DFT results

| Crystal | Space group | System | Functional | Result | observed |
|---|---|---|---|---|---|
| rhombohedral La3NZn | R-3c, #167 | - | r2SCAN meta-GGA | lattice constant a 7.130 Å; lattice constant c 17.61 Å; density 6.374 g/cm³; mean distance to the nearest neighbour 2.674 Å; shortest distance between two atoms 2.578 Å | - |
| tetragonal Co2FeNi2 | I4mm, #107 | - | r2SCAN meta-GGA | lattice constant a 2.475 Å; lattice constant c 17.71 Å | - |
| rhombohedral ordered Zr0.75Ti0.25S2 | R-3m, #166 | - | HSE06+D3 | lattice constant a 7.199 Å; lattice constant c 18.26 Å; density 3.513 g/cm³; mean distance to the nearest neighbour 2.483 Å; mean spacing of the layers 6.088 Å | - |
| tetragonal BeSe2Zn | P-4m2, #115 | - | r2SCAN meta-GGA | lattice constant a 3.812 Å; lattice constant c 5.469 Å | - |
| K2PtSb2 | Cmcm | - | HSE06 hybrid DFT | lattice constant a 7.130 Å; lattice constant b 14.31 Å; lattice constant c 6.596 Å; density 5.101 g/cm³; mean distance to the nearest neighbour 2.974 Å; shortest distance between two atoms 2.661 Å | - |
| rhombohedral Mo3Ta4 | R3m, #160 | substitutional W impurity at the Mo site (WMo) (next to 1 Mo and 7 Ta), 1/12 substitution | r2SCAN meta-GGA | lattice constant a 4.575 Å; lattice constant c 19.53 Å; mean distance from the doped site to its 8 nearest neighbours 2.787 Å; change in volume per atom 0.083 % | - |
| trigonal CN6Ta5W2 | P3m1, #156 | substitutional Nb impurity at the Ta site (NbTa) (site 3 of 5), with 6.67% niobium | r2SCAN meta-GGA | lattice constant a 2.939 Å; lattice constant c 20.04 Å; mean distance from the doped site to its 6 nearest neighbours 2.254 Å; change in volume per atom 0.056 % | - |
| monoclinic Fe2Pd8Sb | C2/m, #12 | - | DFT (PBEsol) | lattice constant a 13.84 Å; lattice constant b 3.959 Å; lattice constant c 6.094 Å; density 11.19 g/cm³; mean distance to the nearest neighbour 2.620 Å; β of the conventional cell 105.4 ° | - |
| CaPtP | P-6m2 | Ag substituting for Pt, 12.5% Ag | r2SCAN meta-GGA | lattice constant a 4.069 Å; lattice constant c 4.201 Å; mean distance from the doped site to its 3 nearest neighbours 2.452 Å; change in volume per atom 0.657 % | - |
| monoclinic S6TaW2 | Cm, #8 | substitutional N impurity at the S site (NS) (site 1 of 6), 1/30 substitution | r2SCAN+D3(BJ) | lattice constant a 12.33 Å; lattice constant b 3.218 Å; lattice constant c 9.619 Å; mean distance from the doped site to its 3 nearest neighbours 1.996 Å; change in volume per atom -0.253 % | - |
| Nb4O5 | P42/nmc | Sb substituting for Nb, 1 in 16 | r2SCAN meta-GGA | lattice constant a 6.679 Å; lattice constant c 4.829 Å; mean distance from the doped site to its 5 nearest neighbours 2.185 Å; change in volume per atom 0.905 % | - |
| Rb2AgCoCl6 | P-3m1 | - | HSE06 hybrid DFT | lattice constant a 7.037 Å; lattice constant c 6.728 Å; density 3.167 g/cm³; mean distance to the nearest neighbour 2.541 Å; shortest distance between two atoms 2.268 Å | - |
| MnPt4PdAs | P4/mmm | Cr substituting for Mn, 1 in 4 | DFT (PBEsol) | lattice constant a 3.926 Å; lattice constant c 6.983 Å; mean distance from the doped site to its 12 nearest neighbours 2.747 Å; change in volume per atom -0.073 % | - |
| tetragonal Br5ClCs2W | I4mm, #107 | substitutional Na impurity at the Cs site (NaCs), 1/8 substitution | r2SCAN meta-GGA | lattice constant a 7.543 Å; lattice constant c 10.68 Å; change in volume per atom -1.043 % | - |
| B20 GeRu | - | substitutional Os impurity at the Ru site (OsRu), 1/16 substitution | r2SCAN meta-GGA | lattice constant a 4.860 Å; mean distance from the doped site to its 13 nearest neighbours 2.787 Å; change in volume per atom 0.208 % | - |
| triclinic BGe10Sn | P1, #1 | middle one of the dopant pairs | r2SCAN meta-GGA | lattice constant a 8.291 Å; lattice constant b 8.393 Å; lattice constant c 9.103 Å; shortest distance between the two B atoms 3.440 Å | - |
| Zr3AlC2 MAX phase | P63/mmc | Pb substituting for Zr (6-fold site), 1 in 18 | r2SCAN meta-GGA | lattice constant a 3.349 Å; lattice constant c 19.95 Å; mean distance from the doped site to its 6 nearest neighbours 2.492 Å; change in volume per atom 0.876 % | - |
| tetragonal B4Y | P4/mbm, #127 | substitutional P impurity at the B site (PB) (site 1 of 3), 1/32 substitution | r2SCAN meta-GGA | lattice constant a 7.136 Å; lattice constant c 4.079 Å; mean distance from the doped site to its 5 nearest neighbours 1.893 Å; change in volume per atom 2.490 % | - |
| monoclinic In2K4O7PSc2 | Cm, #8 | short dopant–dopant distance | HSE06 hybrid DFT | lattice constant a 12.08 Å; lattice constant b 13.42 Å; lattice constant c 7.189 Å; shortest distance between the two P atoms 2.464 Å | - |
| orthorhombic ClOTi | Pmmn, #59 | - | r2SCAN+D3(BJ) | lattice constant a 3.245 Å; lattice constant b 3.989 Å; lattice constant c 7.424 Å; density 3.432 g/cm³; mean distance to the nearest neighbour 2.133 Å; mean spacing of the layers 7.424 Å | a = 3.361, b = 3.786, c = 8.045 Å (diffraction, on the paper's own axes), density 3.14 g/cm³ (298 K) |
| Li2NiCuO4 | P2/m | Pt substituting for Ni, 1 in 4 | r2SCAN meta-GGA | lattice constant a 5.033 Å; lattice constant b 2.808 Å; lattice constant c 5.084 Å; mean distance from the doped site to its 6 nearest neighbours 2.013 Å; change in volume per atom 3.495 % | - |
| monoclinic InN6Sc2Y3 | P2/m, #10 | substitutional As impurity at the N site (AsN) (next to 2 Sc and 4 Y), 1/12 substitution | r2SCAN meta-GGA | lattice constant a 4.913 Å; lattice constant b 4.729 Å; lattice constant c 7.849 Å; mean distance from the doped site to its 6 nearest neighbours 2.600 Å; change in volume per atom 8.308 % | - |
| tetragonal BaSr2Zn | P4mm, #99 | - | r2SCAN meta-GGA | lattice constant a 4.101 Å; lattice constant c 10.54 Å | - |
| hexagonal GaHf5Sb3 | P63/mcm, #193 | - | r2SCAN meta-GGA | lattice constant a 8.583 Å; lattice constant c 5.760 Å | a = 8.475, c = 5.719 Å (hexagonal) |